Volume: calculated and measured

### Bi2Ge3Te6 (R3m)
| source | value | notes |
|---|---|---|
| vdW-DF-cx | 29.71 Å³/atom | calculated |
| optB86b-vdW | 30.53 Å³/atom | calculated |
| rVV10 | 32.41 Å³/atom | calculated |
| LDA | 29.1 Å³/atom | calculated |
| rev-vdW-DF2 | 30.69 Å³/atom | calculated |
| measured | 28.37 Å³/atom | diffraction |

### Na3Li3Fe2F12 (Ia-3d)
| source | value | notes |
|---|---|---|
| r²SCAN+U | 11.66 Å³/atom | calculated |
| r²SCAN | 11.63 Å³/atom | calculated |
| measured | 11.88 Å³/atom | diffraction |
| measured | 11.90 Å³/atom | diffraction |

### Eu4OBr6 (P63mc)
| source | value | notes |
|---|---|---|
| PBE+U | 29.78 Å³/atom | calculated |
| r²SCAN+rVV10 | 27.68 Å³/atom | calculated |
| measured | 28.51 Å³/atom | diffraction |

### Na2LiBe2F7 (P-421m)
| source | value | notes |
|---|---|---|
| r²SCAN+rVV10 | 11.12 Å³/atom | calculated |
| r²SCAN | 11.33 Å³/atom | calculated |
| HSE06 | 11.68 Å³/atom | calculated |
| measured | 11.63 Å³/atom | diffraction |

### Tm2NiAs2 (P63/mmc)
| source | value | notes |
|---|---|---|
| PBE | 20.03 Å³/atom | calculated |
| r²SCAN | 19.66 Å³/atom | calculated |
| measured | 19.85 Å³/atom | diffraction |

### C6H8N2 (P21/c)
| source | value | notes |
|---|---|---|
| r²SCAN+rVV10 | 8.68 Å³/atom | calculated |
| measured | 9.10 Å³/atom | 5 K, diffraction |

### PaOBr3 (C2/m)
| source | value | notes |
|---|---|---|
| r²SCAN+rVV10 | 28.75 Å³/atom | calculated |
| r²SCAN+D3(BJ) | 29.12 Å³/atom | calculated |
| rVV10 | 29.03 Å³/atom | calculated |
| CHGNet 0.3.0+D3(BJ) (machine-learned potential) | 29.18 Å³/atom | calculated |
| measured | 27.98 Å³/atom | diffraction |

### K4Ru(NO2)6 (R-3)
| source | value | notes |
|---|---|---|
| r²SCAN | 15.36 Å³/atom | calculated |
| measured | 15.96 Å³/atom | diffraction |

### Rb2CoI4 (P21/m)
| source | value | notes |
|---|---|---|
| r²SCAN+U+rVV10 | 42.1 Å³/atom | calculated |
| PBE | 46.41 Å³/atom | calculated |
| r²SCAN | 44.2 Å³/atom | calculated |
| r²SCAN+rVV10 | 41.61 Å³/atom | calculated |
| r²SCAN+U | 44.69 Å³/atom | calculated |
| measured | 43.51 Å³/atom | diffraction |

### CNS2F5 (P-1)
| source | value | notes |
|---|---|---|
| rVV10 | 14.73 Å³/atom | calculated |
| PBEsol+D3 | 13.05 Å³/atom | calculated |
| HSE06+D3(BJ) | 15.64 Å³/atom | calculated |
| r²SCAN+rVV10 | 14.42 Å³/atom | calculated |
| r²SCAN+D4 | 14.94 Å³/atom | calculated |
| measured | 15.72 Å³/atom | diffraction |

### Cd3P2 (Pn-3m)
| source | value | notes |
|---|---|---|
| PBEsol | 23.23 Å³/atom | calculated |
| r²SCAN | 23.78 Å³/atom | calculated |
| PBE | 24.45 Å³/atom | calculated |
| LDA | 22.9 Å³/atom | calculated |
| r²SCAN+rVV10 | 23.44 Å³/atom | calculated |
| measured | 22.25 Å³/atom | diffraction |

### PtHg4 (Im-3m)
| source | value | notes |
|---|---|---|
| r²SCAN | 24.8 Å³/atom | calculated |
| SevenNet-0 (machine-learned potential) | 26.34 Å³/atom | calculated |
| PBEsol | 24.11 Å³/atom | calculated |
| PET-OMat-S (machine-learned potential) | 25.9 Å³/atom | calculated |
| PBE | 25.78 Å³/atom | calculated |
| measured | 23.67 Å³/atom | diffraction |
| measured | 23.83 Å³/atom | diffraction |

### Bi2O3 (Pccn)
| source | value | notes |
|---|---|---|
| PBE | 20.08 Å³/atom | calculated |
| HSE06 | 19.2 Å³/atom | calculated |
| measured | 17.62 Å³/atom | 293 K, diffraction |

### NaMnF3 (Pnma)
| source | value | notes |
|---|---|---|
| AM05 | 12.85 Å³/atom | calculated |
| HSEsol | 12.36 Å³/atom | calculated |
| HSE06 | 12.83 Å³/atom | calculated |
| r²SCAN0 | 12.36 Å³/atom | calculated |
| r²SCAN | 12.51 Å³/atom | calculated |
| measured | 12.76 Å³/atom | diffraction |

### double perovskite Sr2TbRuO6
| source | value | notes |
|---|---|---|
| r²SCAN | 13.79 Å³/atom | calculated |
| measured | 13.80 Å³/atom | diffraction |

### K2Ti(O2)F4·H2O (P21/c)
| source | value | notes |
|---|---|---|
| r²SCAN | 13.03 Å³/atom | calculated |
| measured | 13.24 Å³/atom | diffraction |